* lead lanthanum niobium oxide (Pb₂LaNbO₆) [No. 12]: evGW@r2SCAN (remark: doubtful: the k-mesh, or the interpolation on it, may be too coarse) calculated direct gap E_g,dir 2.818 eV
* intermetallic ZrTiMn₂Co₂ [No. 7]: MACE-MPA-0 (machine-learned potential) incompressibility 128 GPa
* strontium tantalum selenide (Sr₆TaSe₈) [No. 225]: WC density of states N(E) averaged over approximately E_F ± 0.4 eV 0.457 states/eV per atom
* intermetallic MoRh₈ [No. 139]: PET-OMAD-S (machine-learned potential) formation energy from the elements -0.13 eV/atom
* lanthanum iron iridium silicide (La₂FeIr₄Si₃) [No. 115]: r²SCAN (remark: not the ground state; without LO-TO splitting) ω_max(Γ) 419 cm-1
* scandium rhodium iridium germanide (Sc₃RhIr₂Ge₃) [No. 38]: SevenNet-l3i5 (machine-learned potential) formation energy from the elements -0.97 eV/atom
* sodium platinum oxide (Na₂PtO₃) [No. 12]: r²SCAN calculated direct gap E_g,dir 2.033 eV
* antifluorite Mg₂Sn [No. 225]: r²SCAN (remark: without LO-TO splitting) ω_max(Γ) 224 cm-1 [experiment: highest zone-centre phonon = 221 cm⁻¹ (antifluorite, ceramic, 300 K, Raman spectroscopy)]
* barium lutetium oxide (Ba₂Lu₂O₅) [No. 123]: mBJ effective mass of electrons 0.79 mₑ
* La2InO2 [I4/mmm], -0.8% biaxial strain in the (001) plane: HSE density of states N(E) averaged over approximately E_F ± 0.2 eV 0.498 states/eV per atom, ΔE vs. the undeformed cell 1.014 meV atom⁻¹, half-trace of the in-plane stress tensor (compression negative) -0.932 GPa
* intermetallic Mg₃Pd₄Ga₂ [No. 164], -2.4% biaxial strain in the (0001) plane: HSE12 average volume per atom 15.1 Å³ per atom
* AgAl3Bi2Se2 [P-4m2]: HSE formation energy from the elements -0.33 eV/atom